crystal & symmetry & case & theory & volume [Å3/atom] & expt. \\
\hline
Li8Ba2Bi3Sb (lithium barium bismuth antimonide) & Pm & - & GGA-PBEsol & 24.9 & - \\
Pd-Ni-Bi compound Pd6NiBi & P4/mmm & +2% uniaxial strain parallel to [001] & GGA-PBEsol & 15.3 & - \\
Mn-Fe-Co compound Mn5Fe2Co3 & P4/mmm & (100) biaxial strain, ε = -2% & GGA-PBEsol & 10.7 & - \\
Sn2YLaSb2O12 & P31m & (0001) biaxial strain, ε = +2.25% & PET-MAD-S 1.6 (machine-learned potential) & 14.1 & - \\
Cu2HgSiSeTe3 & Cm & - & SevenNet-0 (machine-learned potential) & 27.3 & - \\
SnBiSe3 (tin bismuth selenide) & R-3 & (0001) biaxial strain, ε = -1.6% & HSE06+D3 & 29.4 & - \\
TlSbF6 & R-3m & started as R-3m & MS1 & 17.5 & - \\
SrAu2P2 (strontium gold phosphide) & I4/mmm & - & GGA-PBEsol & 19.4 & - \\
Pd-Co-Pt-Ni compound PdCo2Pt5Ni2 & P2/m & +1% uniaxial strain parallel to [100] & EAM (force field) & 13.3 & - \\
Ta-Ni compound TaNi5 & F-43m & - & r²SCAN & 11.5 & - \\
ScAgSi2 (scandium silver silicide) & P4/nmm & - & OFR2 & 16.7 & - \\
Sr-Pd-Au-In compound Sr2PdAuIn4 & Amm2 & - & WC & 24.6 & - \\
ScIn3AlN5 & Imm2 & +3% biaxial strain in the (001) plane & r²SCAN & 14.4 & - \\
Ta2Nb4As3Bi3 & Cm & +3% biaxial strain in the (100) plane & GGA-PBEsol & 20.3 & - \\
In2Al3N3P2 & R3m & -3% uniaxial strain along [0001] & PET-OMAD-S (machine-learned potential) & 15.6 & - \\
NiCoCaSiGe & P4mm & - & GGA-PBEsol & 15.3 & - \\
CV2 & P-3m1 & +1.2% uniaxial strain parallel to [0001] & HSE & 10.6 & unstrained CV2 (Pbcn): volume 10.99 Å³/atom (diffraction) \\
Y-Co-In-Ga compound Y4Co2InGa3 & Cm & +1.5% uniaxial strain parallel to [010] & GGA-PBEsol & 20.5 & - \\
TlSe-type InGaSe2 & I4/mcm & +0.8% uniaxial strain along [110] & r²SCAN & 26.2 & - \\
Mo-Cu-Ni compound Mo5Cu3Ni2 & Cm & at 10 gigapascals & GGA-PBEsol & 12.7 & - \\
In2PtGeO6 & R3 & - & vdW-DF2 & 13.9 & - \\
ZrTe2 (zirconium(IV) telluride) & P6_3mc & - & r2SCAN+D3(BJ) & 31.5 & - \\
LiTiRhPb & F-43m & - & PET-OMat-S (machine-learned potential) & 16.4 & - \\
HfTaGe (hafnium tantalum germanide) & P4/nmm & - & GGA-PBEsol & 17.9 & - \\
Ga2BN3 & Imm2 & at 5 GPa & MACE-MPA-0 (machine-learned potential) & 9.2 & - \\
TaCoGe & P4222 & - & r²SCAN & 15.9 & - \\
rutile SnO2 & P42/mnm & - & WC & 12.6 & volume 11.92 Å³/atom (diffraction) \\
Pb3CdSe4 (lead cadmium selenide) & P4/mmm & -3% uniaxial strain parallel to [110] & GFN1-xTB (tight binding) & 25.2 & - \\
Mg2Y6N & Fm-3m & -1.6% biaxial strain in the (001) plane & r²SCAN & 26.4 & - \\
Ga5N3As2 & Cm & - & MACE-MPA-0 (machine-learned potential) & 15.8 & - \\
Ti6Sb2O & C2/m & - & GGA-PBEsol & 16.0 & - \\
SrAl2TiO6 (strontium aluminum titanium oxide) & R32 & - & r²SCAN & 10.1 & - \\